First-principles data

Q: What does r2SCAN give for Ba3SrNb2O9 [P6_3/mmc, No. 194] (-0.75% biaxial strain in the (0001) plane)?
A: The volume is 16.5 Å3/atom.
As measured, unstrained Ba3SrNb2O9 (P63/mmc) has a volume of 16.33 Å³/atom (diffraction).

Q: What does r2SCAN+rVV10 give for CdZnSnO4 [Pmc2_1, No. 26]?
A: The calculated electronic band gap is 1.34 eV.

Q: What does SevenNet-l3i5 (machine-learned potential) give for Cd3ZnF8 [Cmmm]?
A: The E_f is -2.25 eV atom⁻¹.

Q: What does MACE-MPA-0 (machine-learned potential) give for TiBi2AlO6 [R3, No. 146]?
A: The softest optical mode frequency at q = 0 (negative if unstable) is 72.34 1/cm.

Q: What does HSE06@PBE give for rutile GeO2 [P42/mnm] (+2.25% biaxial strain in the (110) plane, other dimensions held)?
A: The calculated electronic band gap is 2.30 eV.
When unstrained GeO2 (rutile, P42/mnm) is measured, the band gap is 4.68 eV (10 K, optical absorption).

Task: estimate the PBEsol result for PdPt3Se3Te [Pm] (on the lattice of PdPt3S3Te) (remark: without LO-TO splitting).
Answer: highest phonon wavenumber at q = 0 (without LO–TO splitting) 335 1/cm

Task: estimate the r2SCAN+rVV10 result for GaB5N5As [P3m1].
Answer: volume 9.5 Å3/atom

Q: What does r2SCAN give for PbZrO3 [P4mm, No. 99] (+3.6% biaxial strain in the (100) plane)?
A: The strain energy Es is 23.55 meV atom⁻¹ and the average of the two in-plane principal stresses (tension taken as positive) is 6.360 GPa.